Calculated properties

K$_{4}$InBrCl$_{4}$ [Cm], -1.2% biaxial strain in the (001) plane by CHGNet 0.3.0 (machine-learned potential) → volume 33.3 Å³/atom
TeSe [P1], -1% uniaxial strain along [100] by HSE06+D3 → volume 31.3 Å³/atom
Bi2Si3O9 [P63/m], +0.75% biaxial strain in the (10-10) plane by SevenNet-l3i5 (machine-learned potential) → volume 14.6 Å³/atom
Pt$_{3}$CoCu$_{6}$Al$_{2}$ [Cm] by SevenNet-0 (machine-learned potential) → volume 13.3 Å³/atom
SnPt$_{3}$S$_{8}$ [C2/m], +1.2% biaxial strain in the (100) plane by rev-vdW-DF2 → volume 19.5 Å³/atom
C$_{10}$H$_{12}$O$_{8}$ [P$\bar{1}$], at 4 GPa by PET-OMAD-S+D3(BJ) (machine-learned potential) → volume 7.9 Å³/atom [lab value: C10H12O8 (P-1) at ambient pressure: volume 9.75 Å³/atom (110 K, diffraction)]
ordered Mg$_{0.25}$Zn$_{0.75}$S [R3m] by DFT (r2SCAN) → volume 20.3 Å³/atom
ε-FeSi, -4.5% biaxial strain in the (110) plane by DFT (LDA) → volume 9.9 Å³/atom
PbCd$_{3}$S$_{4}$ [Pm], +2.25% biaxial strain in the (001) plane by TM (remark: doubtful: it relaxed to a cell whose proportions differ from the given one's by over 8%) → volume 26.3 Å³/atom
GaSe [F$\bar{4}$3m] by PET-OMat-S (machine-learned potential) → volume 29.6 Å³/atom [lab value: GaSe (P63/mmc): volume 24.24 Å³/atom (diffraction)]
Zr3Pt2NiGe3 [P3m1], +1% biaxial strain in the (11-20) plane by DFT (r2SCAN) → volume 18.9 Å³/atom
Sc$_{4}$Fe [I4/m] by DFT (r2SCAN) → volume 21.0 Å³/atom
Sc$_{2}$GeTe$_{4}$ [I$\bar{4}$m2] by DFT (PBEsol) → volume 28.0 Å³/atom
C$_{18}$H$_{10}$S$_{4}$ [P$\bar{1}$] by r2SCAN+rVV10 → volume 11.9 Å³/atom
InAl$_{4}$NSb$_{4}$ [R3m] by DFT (r2SCAN) → volume 26.6 Å³/atom
V$_{3}$Ta$_{2}$Al [P4/mmm] by DFT (PBEsol) → volume 14.9 Å³/atom